Simulation summary

formula	symmetry	system	theory	remark	result	measured
trigonal TaPt9In2	P-3m1	-	r2SCAN meta-GGA	-	bulk elastic modulus 238 GPa	-
orthorhombic CaNi5	Cmcm	-	r2SCAN meta-GGA	-	magnetization M 0.48 Bohr magnetons per atom	-
hexagonal Zr3Mo2N6	P-6m2	(0001) facet	PET-MAD	-	adsorption energy of intact H2O from a machine-learned potential, with geometries optimized by the same potential -0.36 eV	-
CoScO3	Pnma	(121) surface, slab: large	the study of adsorption in HSE06+D4 (starting from r²SCAN's structures)	-	E_ads of CO (HSE06+D4) -1.70 eV	-
trigonal SrCa2GeS4	P3m1	-	r2SCAN meta-GGA	-	ΔHf -1.90 eV/atom	-
monoclinic Al2(NH)(NH2)N	P2_1	-	HSE06 hybrid DFT	-	theoretical smallest valence-to-conduction band separation at the same k-point 4.88 eV	-
monoclinic DyY3S6	P2_1/m	-	HSE06 hybrid DFT	4f levels left out	theoretical VBM–CBM gap 1.94 eV	-
rhombohedral Y5Th3O13	R-3	-	BEEF-vdW	-	ρ_calc 6.80 g/cm^3; signed distance to the hull of all other phases (positive above) 88 meV/atom; D(EF) 0.23 per eV per atom	-
La2AlN3	C2/c	-	r²SCANh	-	theoretical smallest valence-to-conduction band separation at the same k-point 2.67 eV; theoretical Eg (with SOC) 2.62 eV; ρ_calc 6.29 g/cm^3; signed distance to the hull of all other phases (positive above) -18 meV/atom	-
monoclinic LiCaLaWO6	P2_1	(10-1) facet	r2SCAN meta-GGA	-	γ_surf 0.89 J m-2	-
orthorhombic CuMgZn8S9I	Pmc2_1	(010) facet	r²SCAN+rVV10	-	γ_surf 0.12 J m-2	-
rhombohedral Zr3Re5Co	R-3	-	r2SCAN meta-GGA	-	largest local moment 1.62 μ_B; μ_0M_s 0.00 T; absolute value of the spin polarization at EF 0.00 %; energy advantage of parallel spin alignment over the best alternative arrangement -26 meV per magnetic atom	-
tetragonal V3Cu4	I4/mmm	-	r2SCAN meta-GGA	-	bulk elastic modulus 152 GPa	-
Sr10As2Se7	Pnnm	-	r2SCAN meta-GGA	-	ρ_calc 4.32 g/cm^3; signed distance to the hull of all other phases (positive above) 28 meV/atom; cohesive energy 4.26 eV/atom	-
monoclinic GdCu8Mg3Si4PTe3Se12	Pm	-	r2SCAN meta-GGA	-	theoretical VBM–CBM gap 1.05 eV	-
trigonal LaYb3H9	P3m1	-	r2SCAN meta-GGA	-	volume per atom 11.8 A^3/atom	-
orthorhombic LaTi3Ta3N10	Amm2	-	r2SCAN meta-GGA	-	theoretical smallest valence-to-conduction band separation at the same k-point 1.39 eV	-
orthorhombic Ta (tantalum)	Cmmm	-	r2SCAN meta-GGA	-	volume per atom 18.5 A^3/atom	Ta (P-421m): volume = 18.41 Å³/atom (diffraction)
Zn5AlV5O17(CO4)	P1	-	r²SCANh	-	theoretical VBM–CBM gap 2.56 eV	-
FeB-type hafnium monosilicide	-	(210) facet	the study of adsorption in HSE06+D4 (starting from r²SCAN's structures)	-	E_ads(H) from HSE06+D4 -0.26 eV; E_ads of OH (HSE06+D4) -1.19 eV; E_ads(H) − E_ads(OH) (HSE06+D4) 0.94 eV	-
orthorhombic CaRu2B2	Fddd	(101) facet	r2SCAN meta-GGA	-	vacuum work function 3.39 eV	-
LiMg2InTe4	Pmn21	-	HSE06 hybrid DFT	-	theoretical smallest valence-to-conduction band separation at the same k-point 2.71 eV; theoretical Eg (with SOC) 2.35 eV	-
hexagonal Zn3Ga7Ge3N13	P6_3	-	r2SCAN meta-GGA	-	volume per atom 11.4 A^3/atom	-
trigonal Th2O2S	P-3m1	(0001) facet	r2SCAN meta-GGA	-	vacuum work function 2.08 eV	-
cubic Cs4AuI3	Im-3m	-	r²SCAN+rVV10	-	magnetization M 0.00 Bohr magnetons per atom	-
rhombohedral BiMgTe	R-3m	-	HSE06 hybrid DFT	-	theoretical VBM–CBM gap 0.00 eV	-
trigonal IrPt3Sn4	P-3m1	-	r2SCAN meta-GGA	-	bulk elastic modulus 151 GPa	-
triclinic LiScZr15O31	P1	neutral zirconium monovacancy, in the zirconium-rich limit	r2SCAN meta-GGA	-	E_f 1.55 eV	-
K4Mg2SiAs4	I-42m	-	DD-r²SCANH with spin-orbit coupling	-	Eg^dir − Eg (DD-r2SCANH) 0.36 eV	-
triclinic W7S30	P1	(001) facet	band alignment (HSE06, as a correction to r²SCAN+rVV10)	-	HER driving force of conduction-band electrons at pH 7 from HSE06 0.56 eV; depth of the valence band edge below the water oxidation level at pH 7 with the HSE06 hybrid functional 0.61 eV; lower of the HER and OER driving forces at pH 7 for the most stable facet (HSE06) 0.56 eV	-
triclinic GdBi17As6Te18	P1	-	r²SCAN+rVV10	the magnetic order is undecided	magnetization M 0.17 Bohr magnetons per atom	-
trigonal Ta2CSeS	P321	-	optB88-vdW	-	ΔHf -0.91 eV/atom	-